At the r2SCAN+rVV10 level, PrTbH2Cl4 (#187) shows an effective mass of conduction electrons within the a–b plane of 2.1 m_e.
According to r2SCAN+U, GaWMoO6 (#7) has an incompressibility of 241 GPa.
According to HSE06, SnS (stannous sulfide) (#63) has a calculated smallest direct band-gap energy Eg,dir of 1.70 eV, a calculated band gap in the presence of spin-orbit coupling of 1.30 eV and a calculated direct band gap with SOC of 1.69 eV. Experiment gives SnS (orthorhombic puckered-layer (Pmcn), Pnma) a smallest direct gap of 1.28 eV (300 K, polarized reflection/transmission). Experiment gives SnS (phase not stated) a band gap of 1.1 eV (indirect, bulk).
At the r2SCAN level, V3MoFe2 (Cmmm) shows a local magnetic moment on Mo of 0.51 μB.
According to r2SCAN, ScHf2ZnN (#123) has a N 2p electron count per atom (filled states) of 4.1 and a DOS-weighted average of E − EF over occupied N 2p states of -5.44 eV.
According to r2SCAN, MgCuP (#216) has a B/G of 2.02, a longitudinal sound velocity of 5.96 km/s, a S-wave velocity VS of 3.26 km/s, an average speed of sound of 3.63 km/s, a TD of 427 K and a minimal lattice thermal conductivity (k_min) of 1.1 W/mK.
According to r2SCAN, Mg10Ir19B16 (#217) has a mean Mg Bader volume of 6.0 Å³, a mean Ir Bader volume of 21.2 Å³ and a mean B Bader volume of 7.9 Å³.
At the r2SCAN level, Mg3IrAg2In3 (#189) shows a DOS at EF with SOC of 0.28 per eV per atom.
At the r2SCAN level, SrZnGa2Al (#119) shows a formation energy from the elements of -0.45 eV per atom.
At the r2SCAN+rVV10 level, C14H10ClN3S (P-1) shows a formation energy from the elements of 0.02 eV per atom.
According to r2SCAN, CaNi3Ge2 (#191) has an unscreened free-electron (Drude) plasma energy of 4.98 eV, a smallest principal Drude plasma energy ħω_p of 3.79 eV, a lowest bulk plasmon energy of 16.36 eV, a plasmonic figure of merit −ε′/ε″ at 633 nm of 0.40, a solar absorptivity of the opaque material of 42 % and a VLT (10 nm film) of 38 %.
According to r2SCAN+rVV10, Th6PdSb2 (#189) has a mean Th Bader volume of 28.6 Å³, a mean Pd Bader volume of 25.8 Å³ and a mean Sb Bader volume of 32.0 Å³.